DFT results

[GGA-PBEsol] Ir7CoFe4 (Cmmm) (remark: not the ground state): mean density of states in a window of roughly ±0.4 eV centred on E_F = 1.247 states/eV per atom, spin polarization around the Fermi energy = 2.27 %, Hill shear modulus = 173.6 GPa, Young's modulus (Voigt–Reuss–Hill average) = 420.2 GPa, max. Γ phonon freq. (computed cell) = 264.6 1/cm, largest atomic spin magnetic moment = 2.016 μ_B
[GGA-PBEsol] YGaAl2N4 (Pm), neutral N vacancy (next to 3 Al), 32-atom cell, from the pure elements: defect formation energy = 4.5 eV
[HSE] ordered HgS0.125Te0.875 (Fmm2), vanadium-on-Hg substitution (site 2 of 4), 1 in 16 (remark: doubtful: the moment doesn't fit the electron count, so bands are partly filled on this k-mesh): total magnetic moment per cell = 2 μ_B, largest atomic spin magnetic moment = 2.226 μ_B
[r²SCAN] Nb3Si2 (P4/mbm): length of lattice vector a = 6.728 Å, cell length c = 3.509 Å
[vdW-DF3-opt2] aluminum diboride (AlB2) (P6/mmm), (11-20) facet, 7.5 Å film: mean density of states in a window of roughly ±0.2 eV centred on E_F = 0.190 states/eV per atom
[HSE] InZr4GeN2(11-20) slab (P-6m2), 6.5 Å film: mean density of states in a window of roughly ±0.2 eV centred on E_F = 0.419 states/eV per atom
[HSE12+SOC] Sc2In2GaN5 (C2/m), (100) surface, 9.2 Å film (remark: doubtful: it includes the strain energy of another functional's geometry): surface energy per unit area = 3.1 J m-2
[HSE] CoPt2Ni4 (C2/m), (100) surface, 8.4 Å film (remark: doubtful: it includes the strain energy of another functional's geometry): surface energy per unit area = 1.8 J m-2
[PET-MAD-S 1.6 (machine-learned potential)] Cu21Si2Ge (Immm): transverse wave speed c_T in a polycrystalline solid = 2.501 km/s, Debye temperature derived from elastic moduli = 367.8 K
[r²SCAN] Ca5Sr2Ba5 (C2/m), point defect Ca(Ba) (q = 0) (next to 2 Ba, 8 Ca and 4 Sr), 36-atom cell: mean outward displacement of first-shell atoms from the defect site = -0.049 Å, largest host-atom relaxation distance = 0.104 Å
[r²SCAN] Sn2Mg2GeO8 (C2/m), point defect V(O) (q = 0) (next to 1 Ge), 26-atom cell, from the pure elements: defect formation energy = 4.9 eV
[r2SCAN+D3(BJ)-ATM] ordered In0.5Ga0.5Se0.5Te0.5 (P3m1), sheet, 2 layers (remark: doubtful): EA = 4.9 eV
[PET-OMat-S (machine-learned potential)] Ba2VS4 (P21/m): ΔH_f = -1.6 eV atom⁻¹
[r²SCAN] trinickel phosphide (Ni3P) (Cmcm): average volume per atom = 11 A^3/atom; vs expt.: Ni3P (I-4): volume = 10.98 Å³/atom (diffraction)
[GGA-PBEsol] BaCaAuO2Cl (P2/m): ΔH_f = -2.1 eV atom⁻¹
[HISS] Ga2GeSe(110) slab (I-42d), 8.1 Å film: EA = 3.7 eV
[r2SCAN+rVV10] ordered Sn0.5Ge0.5HfBr6 (C2/m): average distance from Sn to its 6 nearest neighbors = 2.934 Å, average distance from Ge to its 6 nearest neighbors = 2.788 Å
[GGA-PBEsol] InAl3Mo2Sc (Fmm2): bulk modulus = 138 GPa
[HSE] CaKAs(100) slab (P4/nmm), 7.6 Å film: surface energy per unit area = 0.5 J m-2
[HSE12s+SOC] ScLa3O6(010) slab (Amm2), 18.7 Å film: computed direct band gap = 4.125 eV
[r2SCAN+D3(BJ)] Sr4Zn4Bi3AsF4 (I4mm) (remark: doubtful: it includes the strain energy of another functional's geometry): mixing enthalpy with respect to P4/nmm SrZnBiF and P4/nmm SrZnAsF = 11.73 meV per atom
[HSE06+D3] InSbS (C2/m): computed direct band gap = 2.135 eV, directionally averaged hole effective mass (harmonic mean) = 0.673 m₀
[HSE] TaInOBr4 (P1): computed largest energy gap near the Fermi level = 1.424 eV, computed HOMO-LUMO energy gap ΔE_HL = 1.424 eV
[HSE] Pd5Rh(101) slab (P4/mmm), 10.6 Å film (remark: doubtful): mean density of states in a window of roughly ±0.2 eV centred on E_F = 1.010 states/eV per atom
[HISS] ScCuSe2 (P3m1), (11-20) surface, 15.5 Å film (remark: doubtful: it includes the strain energy of another functional's geometry): surface energy per unit area = 0.6 J m-2
[r²SCAN] In5Au3Sb (Imm2): mean density of states in a window of roughly ±0.2 eV centred on E_F = 0.299 states/eV per atom
[GGA-PBEsol] AgMgSr, (100) film, about 8 Å thick (on the ordered crystal's own axes), with Au for the outermost Ag: work function = 3.5 eV
[GGA-PBEsol] Au5Ti3 (P4/mmm): mean density of states in a window of roughly ±0.4 eV centred on E_F = 0.843 states/eV per atom, spin polarization around the Fermi energy = 0.59 %, largest atomic spin magnetic moment = 0.323 μ_B
[DFT-LDA] TlNa2PO4 (I-42m) (remark: doubtful: it includes the strain energy of another functional's geometry): ΔH_f = -2.2 eV atom⁻¹
[SCAN0] ordered In0.625Ga0.375P0.625Sb0.375 (P1): computed largest energy gap near the Fermi level = 1.329 eV, computed HOMO-LUMO energy gap ΔE_HL = 1.329 eV
[r2SCAN-L] Cd2SrGe2 (I4/mmm): mean density of states in a window of roughly ±0.4 eV centred on E_F = 0.345 states/eV per atom
[GGA-PBEsol] CuAu3(11-20) slab (R-3m), 7.1 Å film: mean density of states in a window of roughly ±0.2 eV centred on E_F = 0.291 states/eV per atom